DFT results

PET-OMat-S (machine-learned potential) gives intermetallic Ir4Ga3Zn in P4/mmm a bulk modulus B0 of 210 GPa.

DFT (PBEsol) gives intermetallic MgSc3Ag2 in P4/mmm (same cell size and shape as MgSc3Pd2) a minimum optical phonon frequency ω_min at the Γ point (imaginary modes negative) of 86.32 cm-1.

DFT-LDA gives SrZnW2O8 in I-4 an effective mass of electrons of 0.85 m_0.

hybrid DFT (HSE06) predicts that Hg2KBSe2S2 in Pmn21 has a cell volume per atom of 24 Å^3/atom.

DFT (PBEsol) gives intermetallic Nb3IrPt2 in P4/mmm a cell volume per atom of 16 Å^3/atom.

When Sc (P63/mmc) is measured, the volume is 25.00 Å³/atom (diffraction). MACE-MPA-0 (machine-learned potential) gives α-scandium a cell volume per atom of 24 Å^3/atom.

DFT-LDA predicts that Mg2LaTaO6 (magnesium lanthanum tantalum oxide) in C2/m has a cell volume per atom of 13 Å^3/atom.

TM gives intermetallic WPd2 in I4/mmm a cell volume per atom of 15 Å^3/atom.

PET-OMat-S (machine-learned potential) gives intermetallic Nb5VMo2 in C2 (ε_[100] = -1.5%, uniaxial) a cell volume per atom of 17 Å^3/atom.

evGW@r²SCAN gives ordered Sc0.5Al0.5N in P-3m1 a calculated Eg of 1.6 eV.

PET-OMat-S (machine-learned potential) gives intermetallic TaRh2Ni in P4/mmm a single-crystal elastic constant C44 of 149.6 GPa, a Poisson's ratio (Voigt–Reuss–Hill average) of 0.290, a longitudinal sound velocity vl (polycrystalline) of 5.507 km/s, a transverse wave speed cT in a polycrystalline solid of 2.995 km/s and a Debye temperature (elastic) of 412.7 K.

hybrid DFT (HSE06) gives Sb4AlNAs4 in I-4 (under uniaxial strain of +1% in the [110] direction, other dimensions fixed) (remark: doubtful) a calculated Eg (direct) of 0.586 eV.

hybrid DFT (HSE06) predicts that lanthanum lutetium oxide in P-6m2 has an effective mass of electrons of 0.51 m_0.

PET-OMAD-S (machine-learned potential) gives WV3C4 (tungsten vanadium carbide) in Amm2 (remark: without LO-TO splitting) a maximum zone-center phonon frequency (no LO-TO splitting) of 699 cm-1.

PBEsol+D3(BJ) gives GaBP2 in Pmc21 a cell volume per atom of 15 Å^3/atom.

DFT (r2SCAN) predicts that SrAuAs (strontium gold arsenide) in P-6m2 has a formation enthalpy of -1.0 eV/atom.